Calculated properties

Crystal & Space group & Case & Functional & Remark & Result & experimental value \\
\hline
HfZr3Sn2As2 & P3m1 & - & GGA-PBEsol & - & formation energy -0.82 eV/atom & - \\
Rh2Ta & #71 & - & r²SCAN & - & density 14.20 g/cm³; mean distance to the nearest neighbour 2.717 Å; lattice constant a 2.863 Å; lattice constant b 3.680 Å; lattice constant c 8.585 Å; mean distance from the Rh site to its 12 nearest neighbours 2.781 Å & - \\
Pb2SSe & P4/mmm & - & revTPSS & doubtful: it includes the strain energy of another functional's geometry & formation energy -0.54 eV/atom & - \\
Co6TaW & #25 & under biaxial strain of +2% in the (001) plane & HSE06 & doubtful: the cells may be in different spin or electronic states, so their differences needn't come from the stated change & density of states within about 0.2 eV of the Fermi level 0.324 states/eV per atom; spin polarisation near the Fermi level 6.81 %; largest spin moment on one atom 1.886 μB & - \\
Ti4ReCo & Cmmm & - & r²SCAN & - & elastic Debye temperature 414.9 K & - \\
Mo3S4Se4Ti & #156 & - & r²SCAN+D3(BJ) & - & formation energy -0.99 eV/atom & - \\
AlAu2Y & #225 & - & LDA (VWN)+SOC & doubtful & mean Fermi velocity 7.866 10⁵ m/s & - \\
CsTaSb2O8 & C2/m & - & GGA-PBEsol & - & volume 19.5 Å³/atom & - \\
BaCu2Ni & #160 & under biaxial strain of +2% in the (0001) plane & HSE06 & - & computed band gap 0.00 eV & - \\
ordered Mg0.6Hg0.4Se & #119 & under biaxial strain of -0.75% in the (001) plane & HSE06 & - & computed smallest direct gap 1.427 eV; energy relative to the unstrained cell 0.441 meV/atom; mean in-plane stress, positive in tension -0.342 GPa & - \\
C6Ge3Ta2Ti & #156 & - & GGA-PBEsol & - & volume 12.8 Å³/atom & - \\
Co6MnV & #187 & - & r²SCAN & - & lowest optical phonon at the zone centre (negative if imaginary) 163.8 cm⁻¹ & - \\
GeSi5 & #13 & under biaxial strain of +1% in the (001) plane & r²SCAN & - & hole mass (harmonic mean over directions) 0.204 m_e; energy relative to the unstrained cell 2.233 meV/atom; mean in-plane stress, positive in tension 1.720 GPa & - \\
FeMo2Pt9 & #123 & - & GGA-PBEsol & doubtful & bulk modulus 277 GPa & - \\
CuGa4Ru5 & #123 & - & PET-OMat-S (machine-learned potential) & - & lowest optical phonon at the zone centre (negative if imaginary) 67.48 cm⁻¹ & - \\
PdCu & R-3m & - & SCAN & - & formation energy -0.09 eV/atom & PdCu (Pm-3m): formation enthalpy = -25.3 kJ/mol \\
AlCuO4Si & #82 & - & RPA@r²SCAN & doubtful: it includes the strain energy of another functional's geometry & formation energy -2.55 eV/atom & - \\
SrAu2Ga2 & P4/nmm & - & N12 & - & density of states within about 0.2 eV of the Fermi level 0.441 states/eV per atom & - \\
C4H7I2NS2 & #9 & [010] axis strained uniaxially by +1.6% & DSH+SOC & - & computed band gap 4.07 eV & - \\
Co4Cu3 & I4/mmm & -1% uniaxial strain along [100] & GGA-PBEsol & - & lattice constant c 24.39 Å; density 9.383 g/cm³; mean distance to the nearest neighbour 2.418 Å; shortest distance from Cu to its first shell of neighbours 2.478 Å; longest distance from Cu to its first shell of neighbours 2.523 Å; mean transverse strain 0.329 % & - \\
AlIn2MnO6 & #146 & - & AM05 & - & computed band gap 0.00 eV & - \\
GeO4Ti & #82 & at the lattice parameters of SiGeO4 & PBEsol+DMFT & - & largest lasting moment of a d shell in the paramagnet 0.000 μB; largest instantaneous moment of a d shell 1.210 μB & - \\
ordered W0.25Mo0.75Se0.75Te1.25 & #156 & under biaxial strain of -3% in the (0001) plane & r²SCAN+rVV10 & - & computed band gap 0.36 eV & - \\
YRuIr & Imma & -1.2% biaxial strain in the (001) plane & r²SCAN & doubtful: the average over energy may be far from the value at the Fermi level itself, and can even change the other way & density of states within about 0.2 eV of the Fermi level 0.906 states/eV per atom & - \\